DFT results

| Formula | Symmetry | System | Theory | Theoretical band-gap energy [eV] | measured |
|---|---|---|---|---|---|
| orthorhombic Cr2 I2 O1 Te1 | Pmm2, No. 25 | - | HSE06 | 0.00 | - |
| CuAu-ordered GaAs₀.₅P₀.₅ | - | - | r2SCAN+D3(BJ) | 1.60 | GaAs0.5P0.5 (alloy, F-43m): band gap 2.0 eV (300 K) |
| r-BN | R3m, No. 160 | - | PBE0@PBE | 6.15 | optical gap 5.95 eV (3-layer polytype, 8 K, micro-photoluminescence) |
| tetragonal Cd1 Mo1 O6 Te1 | P-42₁m, No. 113 | - | HSE06@PBE | 4.52 | band gap 3.59 eV (tetragonal) |
| trigonal Ga1 Ge2 S5 Sb1 | P3m1, No. 156 | - | rev-vdW-DF2 | 0.26 | - |
| trigonal ordered Sc₀.₅Al₀.₅BN₂ | P3m1, No. 156 | - | GGA-PBEsol | 1.87 | - |
| Mg2ZnO3 | C2/m | C2/m order with 50% unlike pairs | HSE06@PBE | 4.54 | - |
| tetragonal ordered W₀.₅Mo₀.₅Se₃ | P4/mmm, No. 123 | - | HSE06 | 0.00 | - |
| monoclinic ordered Mg₀.₅Cd₀.₂₅Zn₀.₂₅O | Pm, No. 6 | - | r²SCAN | 1.69 | - |
| trigonal Al1 La1 O3 | P3m1, No. 156 | - | PBE0 | 4.60 | Al1 La1 O3 (perovskite): band gap 5.6 eV (d-state bandgap) |
| monoclinic Ir1 Mo1 Si4 Ti2 | Pm, No. 6 | -4.5% biaxial strain in the (001) plane | r²SCAN | 0.00 | - |
| trigonal B2 N1 P1 | P3m1, No. 156 | - | r²SCAN | 0.67 | - |